First-principles data

Within rev-vdW-DF2, a beta-tritin tetranitride(0001) slab (6.9 Å thick film) is found to have a CBM depth below vacuum of 5.71 eV.
InGaPAs (R3m, rhombohedral) (+1.5% biaxial strain in the (0001) plane, indexed on the ordered cell) was studied in LDA, where its a equals 4.095 Å and its unit cell dimension c equals 19.80 Å.
a SnTiO4(110) slab (I4_1md, tetragonal) (7.1 Å thick film) was studied in PET-OMAD-S (machine-learned potential), where its γ_surf equals 1.03 J m-2.
Within PBE+D3(BJ), the (110) surface plane of stishovite (silicon(IV) oxide) (6.0 Å thick film) (remark: doubtful: it includes the strain energy of another functional's geometry) is found to have a γ_surf of 1.24 J m-2. When SiO2 (amorphous) is measured, the mean surface energy is 0.26 J/m² (296 K, total surface energy (enthalpy), heat of solution).
Within PBEsol, neutral Li in an interstitial position in SnTi2O6 (C2, monoclinic) (36-atom simulation cell) is found to have a max. displacement of host atoms of 0.524 Å.
The (11-20) surface of CdPb (P-6m2) (8.5 Å film) was studied in PW91, where its γ_surf equals 0.40 J m-2.
Within revTPSS, Bi2Sb2Se3Te3 (Pm, monoclinic) (remark: doubtful: it includes the strain energy of another functional's geometry) is found to have a heat of formation of -0.26 eV atom⁻¹.
Hf2SnSiO8 (Pmm2, orthorhombic) was studied in SevenNet-l3i5 (machine-learned potential), where its mean atomic volume equals 26.4 Å3/atom.
Sn2GeZnO4 (Pm, monoclinic) was studied in r2SCAN+rVV10, where its a equals 4.647 Å, its lattice parameter b equals 3.876 Å, its unit cell dimension c equals 7.164 Å, its mass density equals 5.655 g cm⁻³, its nearest-neighbor distance averaged over all atoms equals 2.027 Å and its β (conventional cell) equals 90.28 deg.
Within PBEsol, a 2D sheet of HfZr2TaS8 is found to have an a of 6.126 Å, a lattice parameter b of 7.071 Å and a thickness between the outermost atoms of 2.997 Å.
Within PBE, a neutral Sb-on-Al antisite (next to 3 As and 1 Sb) in In4Al2As3Sb3 (P1, triclinic) (24-atom simulation cell) is found to have a mean outward displacement of first-shell atoms from the defect site of 0.201 Å and a max. displacement of host atoms of 0.257 Å.
Within revPBE, a 2D sheet of WMoTe4 (Pmn2_1, orthorhombic) (2-layer) is found to have a density of states N(E) averaged over approximately E_F ± 0.2 eV of 0.220 states/eV per atom.
Within LDA, MgZn4S2O3 (Cm) (remark: doubtful: it includes the strain energy of another functional's geometry) is found to have a ΔH_mix relative to MgZn4O5 (Imm2) and MgZn4S5 (Imm2) of 45.58 meV/atom.
Within PBEsol, InAlN2 (P3m1, trigonal) is found to have a calculated E_g of 0.94 eV. Experimentally, Al0.5In0.5N (alloy, wurtzite, P63mc) has an optical gap of 2.56 eV (film, sputtered on sapphire, degenerate n-type 10^20-10^21 cm-3, Burstein-Moss shifted).
Within MACE-MPA-0 (machine-learned potential), a δ-Ni3Sb(100) slab (8.6 Å thick film) is found to have a γ_surf of 1.25 J m-2.
Within MACE-MPA-0 (machine-learned potential), a rock-salt scandium monoantimonide(001) slab (Fm-3m, cubic) (14.7 Å thick film) is found to have a γ_surf of 0.54 J m-2.
Within optB88-vdW, a Mg-on-In substitution in InGaAsSb (R3m, rhombohedral) (on 1 of 7 sublattice sites) (remark: doubtful: it includes the strain energy of another functional's geometry) is found to have a substitution energy of -0.34 eV.
Within PBEsol, an Al4P3As(010) slab (Cm, monoclinic) (7.8 Å thick film) is found to have a γ_surf of 0.92 J m-2.
a rock-salt NaCl(110) slab (9.9 Å thick film) was studied in PBE+D3, where its CBM depth below vacuum equals 1.94 eV. Experiment gives NaCl (Fm-3m) an electron affinity of 0.8 eV (published photoelectric threshold minus luminescence-excitation gap).
Within PBE+D3(BJ), the (100) surface of AgLiS (Cmcm) (4.5 Å film) is found to have an IP of 5.45 eV.
a Mg2PBr(11-20) slab (R3m, rhombohedral) (16.9 Å thick film) was studied in PBE, where its γ_surf equals 0.34 J m-2.
Within optB88-vdW, a Ta-on-W substitution in WMoO6 (P4cc, tetragonal) (on 1 of 4 sublattice sites) (remark: doubtful: the moment doesn't fit the electron count, so bands are partly filled on this k-mesh) is found to have a total magnetic moment per cell of 0.512 μ_B and a largest atomic spin magnetic moment of 0.067 μ_B.
TaNb3 (Fm-3m, cubic) was studied in PET-OMat-S (machine-learned potential), where its mean atomic volume equals 18.3 Å3/atom.
A 2D sheet of As4P3I3 (Cm, monoclinic) (2-layer) was studied in PBE+D3(BJ), where its nearest-neighbor distance averaged over all atoms equals 2.461 Å, its thickness between the outermost atoms equals 13.00 Å and its average spacing between adjacent layers equals 7.241 Å.